[an optimally tuned hybrid with spin-orbit coupling] Ca2Mo3O8 in R3m: calculated band gap = 2.21 eV
[r2SCAN meta-GGA] Sr4Fe4O11 in Cmmm: magnetic moment = 0.00 μB/atom
[r2SCAN meta-GGA] Sc2PtBe in Fm-3m: formation energy = -0.71 eV/atom
[HSE06 hybrid DFT] Rb4K2Kr3Te3 in I4/mmm: calculated band gap = 3.03 eV
[r2SCAN meta-GGA] K2P3 in Fmmm: formation energy = -0.57 eV/atom
[r2SCAN meta-GGA] VWO4 in C2/m: volume = 10.6 Å³/atom
[r2SCAN meta-GGA] CeBC in C2/m: formation energy = -0.49 eV/atom
[HSE06 hybrid DFT] magnesium orthovanadate in R-3m: calculated band gap = 4.98 eV [experiment: Mg3V2O8 (Cmce): optical gap = 3.85 eV (fundamental absorption boundary, optical absorption)]
[r²SCAN+rVV10] Ta2BCl2 in P-3m1: calculated band gap = 0.00 eV
[r2SCAN meta-GGA] NbCo2Rh5 in P4/mmm: density = 11.06 g/cm³, cohesive energy = 5.64 eV/atom, states at Fermi level = 0.684 per eV per atom
[r2SCAN meta-GGA] RbZn4TlSb4 in C2, without spin polarization: density = 6.43 g/cm³, cohesive energy = 2.06 eV/atom, states at Fermi level = 0.46 per eV per atom
[r2SCAN meta-GGA] Ca3Ga4Al5 in P4/mmm: volume = 19.6 Å³/atom
[r²SCAN+U] triiron tetraoxide in I2_12_12_1: volume = 10.8 Å³/atom [experiment: Fe3O4 (Fd-3m): volume = 10.56 Å³/atom (diffraction)]
[HSE06+D3] LaZrO2N in P2_12_12_1: calculated least direct gap = 3.57 eV, density = 6.72 g/cm³, energy above competing phases = 16 meV/atom [experiment: LaZrO2N (Pnma): band gap = 2.8 eV]
[HSE06 hybrid DFT] sulvanite-type copper tantalum telluride: calculated band gap = 1.86 eV
[r²SCAN+rVV10] BaGa2GeTe6 in P1: formation energy = -0.64 eV/atom